Formula, Symmetry, System, Method, Remark, Result, experiment
MoB-type tungsten monoboride, -, at 10 GPa, r²SCAN, -, N(E) within ~0.2 eV of EF 0.275 states/eV per atom, -
PtS2F2, No. 12, at 3 GPa, rev-vdW-DF2, -, N(E) within ~0.2 eV of EF 0.443 states/eV per atom, -
hexagonal close-packed nickel, -, +3% [0001] uniaxial strain, r²SCAN, -, N(E) within ~0.2 eV of EF 1.685 states/eV per atom; mean carrier speed at the Fermi energy 2.560 10⁵ m/s; DOS spin polarization near EF -83.64 %; largest atomic spin magnetic moment 0.766 μB, "unstrained Ni (Fm-3m): ordered moment 0.6 μB (for Ni, reduced to saturation at 0 K)"
V2MoGe2, No. 127, -, rMS-RPBEl, -, N(E) within ~0.2 eV of EF 0.819 states/eV per atom, -
Mg3Sc2Co2, C2/m, -0.8% uniaxial strain along [001], vdW-DF, -, N(E) within ~0.2 eV of EF 0.700 states/eV per atom, -
A15 V3Ir, -, -, LDA, -, N(E) within ~0.2 eV of EF 0.702 states/eV per atom, -
PdNiInSb, No. 99, -, rMS-RPBEl, -, N(E) within ~0.2 eV of EF 0.386 states/eV per atom; mean carrier speed at the Fermi energy 5.731 10⁵ m/s, -
LuWO4, No. 65, -, r²SCAN, -, N(E) within ~0.2 eV of EF 0.421 states/eV per atom; G_Hill 84.21 GPa; Hill Young's modulus EH 222.4 GPa; Poisson's ratio from the Hill-averaged bulk and shear moduli 0.321; longitudinal sound speed in the polycrystalline material 5.844 km/s; polycrystalline transverse sound velocity 3.002 km/s, -
Ti3NbC2N2, No. 166, -, r²SCAN, -, N(E) within ~0.2 eV of EF 0.367 states/eV per atom, -
TaVNi8, No. 47, -, PBEsol, -, N(E) within ~0.2 eV of EF 1.449 states/eV per atom, -
Ta3GeN, Cmcm, -, WC, -, N(E) within ~0.2 eV of EF 0.440 states/eV per atom, -
Sr2In6Ga, P-3m1, -, r²SCAN, doubtful, N(E) within ~0.2 eV of EF 0.372 states/eV per atom, -
TiNb5Al2, P-4m2, -, AM05, -, N(E) within ~0.2 eV of EF 1.534 states/eV per atom, -
WNi8, No. 139, "+2.4% [100] uniaxial strain, lateral dimensions fixed", optB88-vdW, -, N(E) within ~0.2 eV of EF 1.217 states/eV per atom, -
Fe2CoNiB4, No. 38, biaxially strained by -0.5% in the (010) plane, r²SCAN, -, N(E) within ~0.2 eV of EF 0.334 states/eV per atom; DOS spin polarization near EF 24.62 %; largest atomic spin magnetic moment 1.273 μB, -
V3Se4Te2, No. 156, -, HSE06+D3(BJ), -, N(E) within ~0.2 eV of EF 0.111 states/eV per atom; DOS spin polarization near EF -14.00 %; largest atomic spin magnetic moment 1.413 μB, -
InGa2TiP4, No. 111, -, PBEsol, -, N(E) within ~0.2 eV of EF 0.418 states/eV per atom; DOS spin polarization near EF 65.07 %; largest atomic spin magnetic moment 0.594 μB, -
Bi3Sb2Se, Immm, -, optB88-vdW, -, N(E) within ~0.2 eV of EF 0.662 states/eV per atom; G_Hill 14.52 GPa; Hill Young's modulus EH 39.61 GPa; Poisson's ratio from the Hill-averaged bulk and shear moduli 0.364; longitudinal sound speed in the polycrystalline material 2.910 km/s; polycrystalline transverse sound velocity 1.344 km/s, -
Co7CuNi2, No. 156, -, r²SCAN, -, N(E) within ~0.2 eV of EF 0.679 states/eV per atom; DOS spin polarization near EF -61.77 %; largest atomic spin magnetic moment 1.938 μB, -
Tl2CuCl2Br2, No. 139, -, OFR2, -, N(E) within ~0.2 eV of EF 0.491 states/eV per atom, -
Ta5Mn4Ni, No. 123, biaxially strained by +3% in the (001) plane, PBEsol, doubtful, N(E) within ~0.2 eV of EF 0.621 states/eV per atom, -
PtAu, No. 166, -, AM05, -, N(E) within ~0.2 eV of EF 0.604 states/eV per atom; mean carrier speed at the Fermi energy 6.357 10⁵ m/s, -
Cr5Ir, P4/mmm, -, PBEsol, -, N(E) within ~0.2 eV of EF 1.016 states/eV per atom; DOS spin polarization near EF 6.79 %; largest atomic spin magnetic moment 0.413 μB; orbital moment m_orb of the most strongly magnetic element 0.001 μB, -
ScZr5, No. 8, -, HSE06, -, N(E) within ~0.2 eV of EF 0.520 states/eV per atom, -